Calculated properties

compound; space group; case; expt.; theory; remark; result
V8MnAl intermetallic; #83; -; -; r2SCAN meta-GGA; -; bulk modulus 134 GPa
NaLi2Ti4Ga5 intermetallic; #129; -; -; r2SCAN+rVV10; -; formation energy -0.4 eV/atom
HoS; Fm-3m; (100) surface; -; r2SCAN meta-GGA; -; surface energy 0.7 J/m2
Li11Sr4Ca4CuP4N16; P1; -; -; r2SCAN+U, at the ground state's structure; -; estimated depth of Ce³⁺'s 5d level below the conduction band 0.77 eV
Al2Se3 (dialuminum triselenide); #44; -; Al2Se3 (wurtzite, P63mc): band gap 3.1 eV (298 K); HSE06 hybrid DFT; -; theoretical band gap 2.5 eV
Nb2Co2Sn intermetallic; #127; -; -; r2SCAN meta-GGA; -; volume 15 Å³/atom
LiTbP4O12 (lithium terbium polyphosphate); #15; -; volume 12.45 Å³/atom (293 K, diffraction); r2SCAN meta-GGA; -; volume 12 Å³/atom
ordered LiIn2Ga0.5Al0.5Sb2Te2; #111; -; -; r2SCAN+rVV10; -; "density 5.07 g/cm³; energy above competing phases 27 meV/atom; cohesive energy 3.08 eV/atom"
Sr2Lu4Si9CN16; #8; -; -; r2SCAN meta-GGA; -; theoretical least direct gap 3.02 eV
Ni10Pt9H2 (nickel platinum hydride); #166; -; -; r2SCAN meta-GGA; the magnetic order is undecided; "largest atomic moment 1.06 μB; magnetisation 0.33 T; size of the spin polarisation at Fermi level 31 %; lead of parallel spins over the best other order -1.8 meV per magnetic atom"
CaPb2MgTe2O12; #147; (0001)-oriented surface; -; HSE06, with the vacuum from r2SCAN+rVV10; -; "ionisation energy by HSE06 10.16 eV; electron affinity by HSE06 7.03 eV"
MnSb2O4; P42/mbc; -; -; r2SCAN+U; -; formation energy -1.7 eV/atom